{"compound": "Au1 Br3 K1", "system": "slab model of the (100) surface, thickness ≈ 11 Å, indices referred to the ordered cell, Cl substituted for the outermost Br", "method": "r2SCAN meta-GGA", "calculated bandgap [eV]": 0.4}
{"compound": "Bi1 Cu1 S2", "space_group": "#166", "method": "HSE06 hybrid DFT", "calculated bandgap [eV]": 1.6, "expt.": "Bi1 Cu1 S2 (Pnma): band gap = 1.65 eV (approximate value)"}
{"compound": "O1 Ru1 Zr3", "system": "slab model of the (110) surface, thickness ≈ 9 Å, indices referred to the ordered cell, Ti substituted for the outermost Zr", "method": "DFT-LDA", "calculated bandgap [eV]": 0.0}
{"compound": "WMoCr", "space_group": "P4/nmm", "system": "(100) surface, 7.6 Å film", "method": "r2SCAN meta-GGA", "calculated bandgap [eV]": 0.0}
{"compound": "Zr2CoNi", "space_group": "P21/m", "system": "(100) surface, 9.8 Å film", "method": "HSE12", "calculated bandgap [eV]": 0.0}
{"compound": "Co1 Mo1 Ni1", "space_group": "#156", "system": "(11-20) face, thickness t = 5.2 Å", "method": "PBEsol+DMFT", "calculated bandgap [eV]": 0.0}
{"compound": "Ge3Se5O", "space_group": "P1", "method": "HSE06 hybrid DFT", "calculated bandgap [eV]": 2.0}
{"compound": "Eu1 Ir2 Si2", "space_group": "#139", "method": "HSE06 hybrid DFT", "calculated bandgap [eV]": 0.0, "expt.": "band gap = 0 eV (a metal, no gap)"}
{"compound": "Au3 In1 Sb2", "space_group": "#139", "system": "(110) face, thickness t = 5.6 Å", "method": "r²SCAN+SOC", "calculated bandgap [eV]": 0.0}
{"compound": "Al2 Sc1 Si2", "space_group": "#164", "system": "(11-20) face, thickness t = 10.3 Å", "method": "HSE06 hybrid DFT", "calculated bandgap [eV]": 0.0}
{"compound": "GaAl2AsSb2", "space_group": "I-4m2", "system": "(100) surface, 10.6 Å film", "method": "HISS", "calculated bandgap [eV]": 1.2}
{"compound": "Au5 Pd4", "space_group": "#139", "system": "(100) face, thickness t = 8.5 Å", "method": "HISS", "calculated bandgap [eV]": 0.0}